Calculated properties

We ran revTPSS on NiAs-type PtSn and found that its DOS within ~0.2 eV of EF is 0.354 states/eV per atom and its mean magnitude of the group velocity on the Fermi surface is 9.957 10⁵ m/s.
We ran PBEsol on rhombohedral Li4Pd2AgAl [R-3m] and found that its DOS within ~0.2 eV of EF is 0.318 states/eV per atom.
We ran Stillinger-Weber (force field) on rhombohedral ordered Hg0.5Zn0.5S0.5Te0.5 [R3m] and found that its lowest q = 0 optical phonon frequency ν_opt (minus sign if imaginary) is 29.54 cm-1.
We ran PBEsol on trigonal VMoN2 [P3m1] ((0001) in-plane biaxial strain of -1%) and found that its DOS within ~0.2 eV of EF is 0.390 states/eV per atom, its strain energy per atom is 4.387 meV per atom and its average in-plane stress (tensile positive) is -7.610 GPa.
When Zn3S2Se [P3m1] is calculated with PBEsol, the directionally averaged hole effective mass (harmonic mean) is 0.364 m_0.
When hexagonal boron nitride [P63/mmc] ((0001) in-plane biaxial strain of -0.5%) is calculated with vdW-DF-C09, the electron effective mass is 0.54 m_0.
When PbSb2Te4 [R-3m] (+4.5% biaxial strain in the (0001) plane, other dimensions held) is calculated with PBEsol0, the theoretical band-gap energy is 1.14 eV.
We ran PET-OMat-S+D3(BJ) (machine-learned potential) on tetragonal ordered AlP0.8As0.2 [I-4] and found that its elastic stiffness coefficient c44 is 59.23 GPa, its ν (Hill average) is 0.274, its Vickers hardness (empirical model) is 6.837 GPa, its longitudinal sound velocity vl (polycrystalline) is 7.371 km/s, its shear sound speed (polycrystalline) is 4.115 km/s and its Debye characteristic temperature from elastic data is 496.6 K.
We ran LDA on trigonal Al3PAsSb [P3m1] ((0001) in-plane biaxial strain of -4.5%) and found that its theoretical band-gap energy is 0.00 eV.
We ran LDA on trigonal Be2BiCl [P3m1] (remark: doubtful) and found that its lowest q = 0 optical phonon frequency ν_opt (minus sign if imaginary) is -186.7 cm-1.
When monoclinic barium disulfide [C2/c] is calculated with WC, the incompressibility is 41 GPa.
When tetragonal BaTiO2S [P4/mmm] (2.5 GPa) is calculated with PBEsol+U, the cell volume per atom is 15.8 Å3/atom.
When orthorhombic CoPtPdNi [Cmmm] (uniaxial strain ∥ [001]: +1.5%, transverse dimensions constant) is calculated with PBE, the average nearest-neighbor distance ⟨dNN⟩ is 2.572 Å, the shortest Pd–neighbor distance in the first coordination shell is 2.582 Å and the longest Pd–X distance (X = first-shell neighbor) is 2.801 Å.
We ran rSCAN on hexagonal TaMo3S8 [P-6m2] and found that its DOS within ~0.4 eV of EF is 0.181 states/eV per atom.
We ran PET-OMAD-S (machine-learned potential) on hexagonal zinc tin nitride [P-6m2] (remark: doubtful: it includes the strain energy of another functional's geometry) and found that its formation energy per atom is 0.70 eV atom⁻¹.
We ran PBE on α-NaS [P-62m] (-2% biaxial strain in the (0001) plane) and found that its cell volume per atom is 22.1 Å3/atom. Experimentally, unstrained NaS (R-3m) has a volume of 26.23 Å³/atom (diffraction).
When rhombohedral ZrSi3C2Ge2 [R3m] (4 GPa) is calculated with PBEsol, the cell volume per atom is 14.4 Å3/atom.
When tetragonal Fe4Co3Mn [P4/mmm] is calculated with LAK, the DOS within ~0.2 eV of EF is 0.322 states/eV per atom, the spin polarisation in the vicinity of the Fermi level is -16.84 % and the maximum local spin moment is 3.027 Bohr magnetons.
When cubic LiAg2Cd [Fm-3m] is calculated with PBE (remark: without LO-TO splitting), the top zone-centre optical mode is 282 cm-1.
When orthorhombic Al4N3As [Pmm2] (at the lattice parameters of Ga4N3As) is calculated with r2SCAN (remark: doubtful: the k-mesh, or the interpolation on it, may be too coarse), the DOS within ~0.2 eV of EF is 0.101 states/eV per atom.
We ran SevenNet-0+D3(BJ) (machine-learned potential) on orthorhombic ordered In0.5Al0.5As0.5Sb0.5 [Pmm2] and found that its cell volume per atom is 28.6 Å3/atom.
When YInFe2O6 [R32] is calculated with WC, the DOS within ~0.2 eV of EF is 0.525 states/eV per atom, the spin polarisation in the vicinity of the Fermi level is -69.33 % and the maximum local spin moment is 2.673 Bohr magnetons.
When face-centered cubic copper is calculated with PBEsol, the cell volume per atom is 11.3 Å3/atom. In the lab, Cu (Fm-3m) shows a volume of 11.81 Å³/atom (diffraction).
We ran EAM (force field) on Fe3Ni [Pm-3m] (on the lattice of Fe3Pd) and found that its incompressibility is 78 GPa.